DFT results

Ga5InN6 (No. 8), Sb_{N} (site 1 of 6), 1 in 18 / DFT-PBE / substitution energy: 5.5 eV
rock-salt ZnO (Fm-3m), (110) surface, 13.8 Å film / BLYP (remark: doubtful: so small a gap may close between the k-points) / theoretical bandgap energy: 0.0 eV; vs measured: bulk ZnO (phase not stated): band gap = 3.2 eV (probably optical gap)
Hf3S5Se (No. 146), 2D sheet, 1 layer / r²SCAN+D3(BJ) / ionization potential: 6.5 eV
C (No. 166), 2D sheet, 3 layers / SCAN (remark: doubtful) / electron work function: 4.3 eV; vs measured: C (single-layer graphene, P63/mmc): work function = 4.57 eV (monolayer)
β-MoB2, neutral v_{B} (site 1 of 2), 24-atom cell, Mo-rich / SevenNet-l3i5 (machine-learned potential) / formation energy E_f: 1.2 eV
ZrSi2(0 0 1) surface (No. 63), 7.4 Å film / PET-OMat-S (machine-learned potential) / surface energy: 1.5 J/m^2
bcc W(1 1 0) surface, 11.3 Å film / DFT-PBE / surface energy: 3.3 J/m^2; vs measured: W (Im-3m): mean surface energy = 2.8 J/m² (crystal-vapor)
ordered W0.6Mo0.4(0 1 0) surface (No. 69), 6.7 Å film / DFT-PBEsol / electron work function: 4.9 eV
ordered Sn0.5Ge0.5O2(1 0 0) surface (No. 31), 9.3 Å film / DFT-r2SCAN / ionization potential: 7.0 eV
Pd4S (No. 114), neutral Pd_{S}, 40-atom cell, Pd-rich / PET-OMAD-S (machine-learned potential) / formation energy E_f: 1.8 eV
InCu2La, (110)-oriented film, about 7 Å thick, with Au for the outermost In / revPBE / D(E) averaged from about 0.2 eV below to about 0.2 eV above EF: 0.593 states/eV per atom
wurtzite ZnSe(10-10) surface, 6.9 Å film / HSE06@PBE / ionization potential: 6.4 eV; vs measured: ZnSe (F-43m): ionisation energy = 6.7 eV (sum of band gap and electron affinity)